First-principles data

r²SCAN run on hexagonal LuPd2Al in P63/mmc, No. 194 finished: mean atomic volume = 17.9 Å³/atom
r²SCAN+rVV10 run on Tl2LuCl5 in P21/m finished: magnetization M = 0.00 Bohr magnetons per atom
vdW-DF-cx run on tetragonal TlBi2O4I in P4/mmm, No. 123 finished: enthalpy of formation = -1.03 eV per atom
r²SCAN+U run on CsCoCrF6 in Imma finished: spin polarisation of the current along its most favourable direction = 0.0 %, largest altermagnetic splitting between spin-up and spin-down bands = 0.00 eV, average AM spin splitting = 0.000 eV, stabilization energy of the best altermagnetic state over the best non-altermagnetic state = 0.0 meV per magnetic atom
r²SCAN+rVV10 run on orthorhombic potassium fluoride (KF) in Cmmm, No. 65, spin polarisation off finished: shear modulus = 10.2 GPa, E-modulus = 26.4 GPa; vs experimental value: KF (Fm-3m): Young's modulus 41 GPa; KF (rocksalt, Fm-3m): shear modulus 17 GPa
diffusion Monte Carlo on cohesion (with LDA's fixed nodes) run on Be3As2 in I41/acd finished: DMC cohesive energy = 3.25 eV per atom
r²SCAN run on orthorhombic strontium monobromide (SrBr) in Ibam, No. 72 finished: mean atomic volume = 36.8 Å³/atom
r²SCAN run on double perovskite Ba2MgUO6 finished: enthalpy of formation = -3.31 eV per atom; vs experimental value: formation enthalpy -3245.9 kJ/mol, or -3.3641 eV/atom (298.15 K)
r²SCAN+rVV10 run on monoclinic Au2O(BO3) in C2/m, No. 12 finished: magnetization M = 0.00 Bohr magnetons per atom
r²SCAN run on UPdAs in P63/mmc finished: ρ_calc = 10.95 g/cm3, energy above the lowest-energy combination of other phases = 15 meV atom⁻¹, cohesive energy (E_coh) = 5.04 eV per atom
r²SCAN run on Cu2Zn2Ga3P5 in I-4m2 finished: ρ_calc = 4.85 g/cm3, energy above the lowest-energy combination of other phases = 133 meV atom⁻¹, cohesive energy (E_coh) = 3.25 eV per atom
GGA-PBE run on orthorhombic LiBaBiS3 in Cmcm, No. 63 finished: enthalpy of formation = -1.24 eV per atom
r²SCAN run on rhombohedral La3ScO6 in R-3, No. 148 finished: enthalpy of formation = -3.71 eV per atom
HSE run on Sr3Cr2W2O12 in P-4m2 finished: calculated minimum vertical gap between the valence and conduction bands = 2.92 eV
r²SCAN run on β-BaZr(PO4)2 finished: ρ_calc = 3.82 g/cm3, energy above the lowest-energy combination of other phases = 7 meV atom⁻¹, cohesive energy (E_coh) = 6.17 eV per atom
GGA-PBE run on trigonal Pr2GeCl2 in P-3m1, No. 164 finished: ρ_calc = 4.39 g/cm3, energy above the lowest-energy combination of other phases = -37 meV atom⁻¹
r²SCAN run on CrRuIrO6 in P42nm finished: ρ_calc = 7.95 g/cm3, energy above the lowest-energy combination of other phases = 5 meV atom⁻¹, cohesive energy (E_coh) = 5.22 eV per atom
r²SCAN+D4 run on orthorhombic Ge2O3Cl2 in Ccc2, No. 37 finished: magnetization M = 0.00 Bohr magnetons per atom
GGA-PBE run on tetragonal Mg5AsN2I in P4/mmm, No. 123 finished: magnetization M = 0.00 Bohr magnetons per atom
GGA-PBE run on Ba2LuBiO6 in I4/m finished: enthalpy of formation = -2.41 eV per atom
r²SCAN run on monoclinic IrSbS in P21/c, No. 14, spin polarisation off finished: mean atomic volume = 19.3 Å³/atom; vs experimental value: IrSbS (Pca21): volume 18.23 Å³/atom (diffraction)
r²SCAN run on LaB4 in P4/mbm finished: enthalpy of formation = -0.62 eV per atom
r²SCAN+U+rVV10 run on orthorhombic Be2MnI6 in Ibam, No. 72 finished: magnetization M = 0.00 Bohr magnetons per atom
r²SCAN run on monoclinic CuBS2 in P21/c, No. 14 finished: magnetization M = 0.00 Bohr magnetons per atom